Ga3Al2Bi3Sb2 (space group C2)
functional: sX-LDA
calculated band-gap energy: 0.00 eV

AgAuCuVTe4 (space group P222)
functional: DFT (PBEsol)
remark: doubtful
total (electronic + ionic) dielectric constant: 13.1

Ag3SbTe4 (space group I-42m)
functional: HSE12s
average volume per atom: 33.6 Å3/atom

LaY2LuO6 (space group P3m1), -0.5% biaxial strain in the (0001) plane
functional: MACE-MPA-0 (machine-learned potential)
average volume per atom: 14.2 Å3/atom

Ca2MgCdO4 (space group Cmmm)
functional: LC-ωPBE
remark: doubtful: it includes the strain energy of another functional's geometry
mixing energy relative to Mg3CdO4 and Ca3CdO4 in the Cmmm structure: 57.18 meV/atom

Cs2Mg2Si2O7 (space group P-31m)
functional: MACE-MPA-0 (machine-learned potential)
stiffness matrix element C44: 48.70 GPa
νH: 0.271
isotropic aggregate VP: 6.077 km s⁻¹
transverse acoustic velocity vT in polycrystalline form: 3.408 km s⁻¹
θD^el: 478.0 K

PtS2 (space group R-3m), -3.6% biaxial strain in the (0001) plane
functional: r2SCAN+D3(BJ)
average volume per atom: 18.7 Å3/atom
experimental value: unstrained PtS2 (P-3m1): volume 18.26 Å³/atom (diffraction)

FeMn3B2 (space group Fmm2)
functional: HISS
average volume per atom: 8.3 Å3/atom

LiInTe2 (space group P-3m1)
functional: r2SCAN+SOC
calculated band-gap energy: 0.38 eV
experimental value: LiInTe2 (chalcopyrite, I-42d): band gap 1.46 eV

MnPt (space group Pmma)
functional: HSEsol
remark: not the ground state; doubtful; without LO-TO splitting
highest Γ-point phonon frequency: 240 cm⁻¹

BaPt2Al2 (space group I4/mmm)
functional: hybrid DFT (HSE06)
remark: without LO-TO splitting
highest Γ-point phonon frequency: 308 cm⁻¹

La6Cu3Ni (space group Amm2)
functional: DFT (r2SCAN)
average volume per atom: 26.8 Å3/atom

Hf3Zn (space group P4/mmm)
functional: optPBE-vdW
electronic density of states near the Fermi level (within about 0.2 eV): 1.030 states/eV per atom
average vF: 2.963 10⁵ m/s

LaYRu2Ge2Si4 (space group Amm2)
functional: rev-vdW-DF2
electronic density of states near the Fermi level (within about 0.4 eV): 0.373 states/eV per atom

ZrCu2Ge2 (space group I4/mmm)
functional: r2SCAN+SOC
average volume per atom: 15.4 Å3/atom

K4Be4AsP3 (space group Imm2)
functional: DFT (r2SCAN)
orientationally averaged effective hole mass (harmonic average): 0.399 m_e

Mg2CdZnSe4 (space group P-42m), on the lattice of Mg2CdZnS4
functional: DFT (PBEsol)
remark: without LO-TO splitting
highest Γ-point phonon frequency: 369 cm⁻¹

CdZn4Se5 (space group R3m)
functional: PET-MAD-S 1.6 (machine-learned potential)
lowest Γ-point phonon frequency excluding acoustic modes (imaginary reported as negative): 30.88 cm⁻¹

Zn3S2Te (space group I-4m2), +1.2% biaxial strain in the (001) plane
functional: DFT (r2SCAN)
calculated band-gap energy: 1.71 eV

Ag2ZnSnS2Se2 (space group Fmm2)
functional: PET-OMat-S (machine-learned potential)
bulk modulus K: 50 GPa

Fe2Zn2OTe3 (space group C222)
functional: PET-OMat-S (machine-learned potential)
bulk modulus K: 41 GPa

MgS (space group P42/mnm)
functional: DFT (LDA)
calculated band-gap energy: 3.29 eV

Hf2OSe (space group P63/mmc)
functional: SevenNet-0 (machine-learned potential)
remark: doubtful: it relaxed to a cell whose proportions differ from the given one's by over 8%
VRH shear modulus G: 66.25 GPa
isotropic Young's modulus in the Voigt–Reuss–Hill (VRH) scheme: 177.1 GPa
stiffness matrix element C11: 236.0 GPa
stiffness matrix element C12: 98.34 GPa
stiffness matrix element C13: 183.3 GPa
stiffness matrix element C33: 363.4 GPa

GeSi3 (space group I-42d), +1.5% uniaxial strain along [100]
functional: GFN1-xTB (tight binding)
average volume per atom: 22.7 Å3/atom